Compound; Space group; System; measured; Theory; Remark; Cell volume per atom [Å³ per atom]
SnZnO2; Pm; under an applied pressure of 4 GPa; -; MACE-MPA-0 (machine-learned potential); -; 14
ZnMg3N; Pm-3m; -; -; SCAN; -; 15
Ta; Im-3m; +1% biaxial strain in the (001) plane; unstrained Ta (Im-3m): volume = 18.01 Å³/atom (diffraction); RPBE; -; 19
NiK2Te2O6; R-3m; -; -; PBE+U; -; 17
ordered CdS0.25Se0.5Te0.25; Pmm2; -1% axial strain in the [010] direction; -; PET-OMAD-S (machine-learned potential); -; 29
elemental silicon clathrate VIII; -; -; Si (Fd-3m): volume = 20.02 Å³/atom (diffraction); DFT-LDA; -; 22
ordered Sr0.5Ca0.5Hf0.5Zr0.5O3; F-43m; -; -; SevenNet-l3i5 (machine-learned potential); -; 14
AlNbN2; P-3m1; biaxial ε∥ = +2.4%, (0001) plane; -; MACE-MPA-0 (machine-learned potential); -; 10
ordered GaTe0.25Se0.75; P3m1; biaxial ε∥ = -0.5%, (0001) plane; -; PET-OMat-S+D3(BJ) (machine-learned potential); -; 26
cubic tungstic oxide; -; biaxial ε∥ = -3%, (110) plane; unstrained WO3 (P21/c): volume = 13.22 Å³/atom (diffraction); DFT (PBE); -; 14
β-Fe2PO5; -; biaxial ε∥ = +1%, (001) plane; unstrained Fe2PO5 (I41/amd): volume = 11.13 Å³/atom (17 K, diffraction); MACE-MPA-0 (machine-learned potential); -; 12
Sn3Si4Ge7; R3m; biaxial ε∥ = +1%, (0001) plane; -; CHGNet 0.3.0 (machine-learned potential); doubtful: it relaxed to a cell whose proportions differ from the given one's by over 8%; 25
Au3RbSe2; P-3m1; +0.75% axial strain in the [0001] direction; unstrained Au3RbSe2 (P-3m1): volume = 28.17 Å³/atom (diffraction); DFT (PBE); -; 32
WIrO5; Amm2; biaxial ε∥ = -0.8%, (001) plane; -; DFT (PBE); -; 13
Bi3SbTe6; R3m; biaxial ε∥ = -2%, (0001) plane; -; GFN1-xTB (tight binding); -; 30
rhombohedral aluminium carbide; R-3m; biaxial ε∥ = +3%, (0001) plane; unstrained Al4C3 (R-3m): volume = 11.42 Å³/atom (diffraction); DFT (PBE); -; 12
cubic lanthanum(III) oxide; Ia-3; -; volume = 18.62 Å³/atom (diffraction); r²SCAN+D3(BJ); -; 18
YbSi; Cmcm; -; -; r2SCAN meta-GGA; -; 23
Sn4MoS10; P-3m1; -; -; vdW-DF-cx; -; 21
CrNbTiN3; Imm2; -; -; PET-OMat-S (machine-learned potential); -; 10
ramsdellite TiO2; Pnma; -; volume = 11.43 Å³/atom (diffraction); MACE-MPA-0 (machine-learned potential); -; 12
AlScLa2O6; P4/mmm; under an applied pressure of 6 GPa; -; r2SCAN meta-GGA; -; 12
TaWMoN3; R3; +1.5% biaxial strain in the (0001) plane; -; DFT (PBEsol); -; 10
Cu2InKO4; Amm2; -; -; PBE+D3; -; 13